Within r2SCAN+rVV10, K₂HF [P4/mmm, #123] is found to have a computed energy band gap of 4.5 eV.

barium iron tantalate [P4/mmm, #123] was studied in DFT-HSE06, where its computed energy band gap equals 2.2 eV.

CdSbAsO₆ [P312, #149] was studied in DFT-HSE06, where its computed energy band gap equals 3.8 eV.

Within DFT-r2SCAN, Y2AlTaO7 [P21] is found to have a computed energy band gap of 4.0 eV.

lanthanum niobate [P2₁, #4] was studied in DD-r2SCANH with spin-orbit coupling, where its computed energy band gap equals 5.1 eV. Measurements on LaNbO4 (monoclinic fergusonite, C2/c) find a band gap of 4.35 eV (powder, UV-vis diffuse reflectance).

Tl2SnF4 [Fmm2] was studied in DFT-HSE06, where its computed energy band gap equals 2.9 eV.

Na(NH3)I [Cc] was studied in rev-vdW-DF2, where its computed energy band gap equals 3.5 eV.

LaIn₂I₅ [P2₁/m, #11] was studied in r2SCAN+rVV10, where its computed energy band gap equals 1.0 eV.